Calculations on Sb incorporated on the S sublattice (SbS) (site 1 of 4) in TaW$_3$S$_8$ (No. 187) (4.17% Sb doping) with DFT-LDA (remark: doubtful) yield a near-Fermi-level density of states (DOS, window half-width ≈ 0.4 eV) of 0.290 states/eV per atom. With DFT (PBE), we obtain for an atomically thin sheet of 1T-TaS$_2$ (1-layer slab) a work function φ of 5.1 eV. Experimentally, TaS2 (P-3m1) has a work function of 5.2 eV.